Simulation summary

mBEEF gives SrCuH3 (space group Cmc21, no. 36) a mean atomic volume of 12.8 A^3/atom.
DFT (PBEsol) predicts that ordered Mg0.25Cd0.75O (space group P-43m, no. 215) has a mean atomic volume of 14.9 A^3/atom.
PET-OMat-S+D3(BJ) (machine-learned potential) predicts that Cd2Sn2PAs3 (space group C2, no. 5) has a mean atomic volume of 27.5 A^3/atom.
DFT (PBEsol) gives BaAgP (space group P63/mmc, no. 194) a mean atomic volume of 25.2 A^3/atom. Experiment gives it a volume of 25.76 Å³/atom (diffraction).
MACE-MPA-0 (machine-learned potential) gives Na3SbTe3 (space group R3m, no. 160) (remark: doubtful: it relaxed to a cell whose proportions differ from the given one's by over 8%) a mean atomic volume of 35.8 A^3/atom.
hybrid DFT (HSE06) gives Ta3NbV2C6 (space group P3m1, no. 156) a mean atomic volume of 10.3 A^3/atom.
HSE12s gives MnAlSi (space group I4/mmm, no. 139) a mean atomic volume of 13.1 A^3/atom.
r2SCAN+D3(BJ) predicts that K2NiF4-type Rb2MgF4 (space group I4/mmm, no. 139) (+3% uniaxial strain parallel to [100]) has a mean atomic volume of 16.1 A^3/atom.
DFT (PBEsol) gives PbAg2Se2 (space group I4/mmm) a mean atomic volume of 22.2 A^3/atom.
DFT (PBEsol) predicts that half-Heusler MgPtSb has a mean atomic volume of 20.6 A^3/atom.
EAM (force field) predicts that TiPdAl (space group P63/mmc) (+2% biaxial strain in the (0001) plane) has a mean atomic volume of 17.5 A^3/atom.
PET-OMAD-S (machine-learned potential) gives BaAl2S4 (space group I422, no. 97) a mean atomic volume of 24.8 A^3/atom.
DFT (r2SCAN) gives ordered Cd0.25Zn0.75O (space group P-4m2, no. 115) (-1% uniaxial strain parallel to [001]) a mean atomic volume of 12.8 A^3/atom.
MS2 predicts that zinc-blende SiGe (space group F-43m) has a mean atomic volume of 21.4 A^3/atom.
DFT (r2SCAN) gives Y2CoRu3P4 (space group C222) (+1% biaxial strain in the (001) plane) a mean atomic volume of 15.3 A^3/atom.
HISS gives Na2CuAsS4 (space group I-42m) a mean atomic volume of 22.9 A^3/atom.
GAM predicts that RbBe4As3 (space group P4/mmm, no. 123) has a mean atomic volume of 18.4 A^3/atom.
rVV10 predicts that wurtzite BeS (space group P63mc, no. 186) has a mean atomic volume of 14.6 A^3/atom.
r2SCAN+D3(BJ) gives gamma-InSe (space group R3m, no. 160) a mean atomic volume of 29.6 A^3/atom.
DFT (PBEsol) gives RuAl5 (space group I4/mcm, no. 140) a mean atomic volume of 16.4 A^3/atom.
r2SCAN+rVV10 gives ordered NbAs0.125P0.875 (space group Cmm2, no. 35) (under an applied pressure of 12 GPa) a mean atomic volume of 15.2 A^3/atom.
SCAN+rVV10 predicts that WMo2Se2Te4 (space group P3m1) (-2% biaxial strain in the (0001) plane) has a mean atomic volume of 23.6 A^3/atom.
SevenNet-l3i5 (machine-learned potential) predicts that ordered Si0.375Ge0.625 (space group Pmm2, no. 25) has a mean atomic volume of 22.4 A^3/atom.
CAM-B3LYP gives Ba3GeO (space group Pm-3m) a mean atomic volume of 31.8 A^3/atom.